First-principles data

Crystal; Symmetry; System; measured; Theory; Remark; Result
FeLa2NaO6; No. 148; Ti substituting for La, 1 in 6; -; r2SCAN meta-GGA; doubtful; "total spin magnetic moment of the cell 8 μB; highest spin moment of any atom 2.433 μB"
IrPTe; Pca21; As substituting for P, 1 in 8; -; r2SCAN meta-GGA; -; "unit cell dimension a 6.083 Å; b-axis length 6.115 Å; unit cell dimension c 6.075 Å; avg. dopant–NN distance (4 neighbors) 2.494 Å; change in cell volume per atom 0.861 %"
AuCu7; No. 187; -; -; EAM (force field); -; mean atomic volume 12 A^3/atom
Pd2W; No. 139; -; -; PET-MAD-S 1.6 (machine-learned potential); -; bulk modulus B0 200 GPa
TaRhNi4; F-43m; neutral Ta vacancy, 24-atom cell, from the pure elements; -; MACE-MPA-0 (machine-learned potential); -; ΔEf 4.8 eV
ZnCd2MgTe4; No. 6; Al substituting for Zn, 1 in 4; -; B3LYP; doubtful; "total spin magnetic moment of the cell 0.000 μB; highest spin moment of any atom 0.000 μB"
Ru5Ni; R32; -; -; BEEF-vdW; -; theoretical electronic band gap 0.0 eV
ZrLa7; No. 225; Lu substituting for La (next to 12 La), 1 in 28; -; r2SCAN+SOC; -; DOS within ~0.4 eV of EF 1.462 states/eV per atom
ThAsS; No. 129; (101) surface, 3.6 Å film; -; HSE06 hybrid DFT; -; electron work function 3.7 eV
Ti6VCrMn8; I4/mmm; -; -; PET-OMat-S (machine-learned potential); -; bulk modulus B0 158 GPa
AlCrTi4C2; No. 187; -; -; GGA-PBEsol; -; "polycrystalline transverse sound velocity 4.484 km/s; elastic Debye temperature θD 627.6 K"
GaIn5P2As4; No. 156; neutral As-on-P antisite defect (next to 3 Ga and 1 In), 48-atom cell, from the pure elements; -; r2SCAN+D3(BJ)-ATM; doubtful: it includes the strain energy of another functional's geometry; ΔEf -0.2 eV
CuC4N2H4Cl2; -; free-standing 2D crystal; -; HSE12; -; valence band maximum below the vacuum level 7.2 eV
Ba2Mg4Sn3Ge; C222; -; -; r2SCAN meta-GGA; -; DOS within ~0.4 eV of EF 0.272 states/eV per atom
ScNa3Br6; No. 163; (0001) surface, 6.5 Å film; -; GGA-PBEsol; -; electron affinity 2.9 eV
CrCoAl5; P4/mmm; neutral Co vacancy, 28-atom cell; -; r2SCAN meta-GGA; -; "average nearest-neighbor outward relaxation at the defect site 0.003 Å; maximum atomic displacement in the host lattice 0.026 Å"
Pd5In2Ge; Pbam; Zn substituting for In, 1 in 8; -; HSE06 hybrid DFT; -; substitution energy E_sub 0.1 eV
FeLa2BaS5; No. 140; neutral vacancy on the La sublattice, 36-atom cell, from the pure elements; -; MACE-MPA-0 (machine-learned potential); -; ΔEf 5.2 eV
InSiTe3; No. 162; Tl substituting for Si, 25% Tl; -; HSE06+D3(BJ); -; theoretical energy separation between the highest filled and lowest empty states 0.000 eV
InAsS; No. 11; Ge substituting for In, 1 in 8; -; DFT-LDA; -; substitution energy E_sub 1.0 eV
potassium vanadium antimonide; No. 191; neutral vacancy on the vanadium sublattice, 27-atom cell, from the pure elements; -; MACE-MPA-0 (machine-learned potential); -; ΔEf 1.2 eV
tritin tetroxide; No. 14; -; Sn3O4 (P21/c): band gap = 2.46 eV (powder, nanostructure, UV-vis diffuse reflectance); M06-HF; -; theoretical electronic band gap 8.0 eV
InMgCa; No. 189; -; -; GGA-PBEsol; doubtful; DOS within ~0.2 eV of EF 0.559 states/eV per atom
Al3Ga3As2Sb4; No. 25; neutral vacancy on the Al sublattice (next to 2 As and 2 Sb), 24-atom cell; -; optPBE-vdW; -; theoretical energy separation between the highest filled and lowest empty states 0.000 eV